According to r2SCAN, CsH₃P₂O₆ (P1̄, No. 2) has a net moment of 0.00 μB per atom.
According to r2SCAN, Rh₂Sb (Pnma, No. 62) has a volume of 16.1 Å³ per atom. In experiments on it, the volume is 15.89 Å³/atom (diffraction).
According to r2SCAN, Pt₄La₃Ge₁₆ (I4/mmm, No. 139) has a net moment of 0.00 μB per atom.
At the r2SCAN level, LiCuHgS2 (P3m1) shows a net moment of 0.00 μB per atom.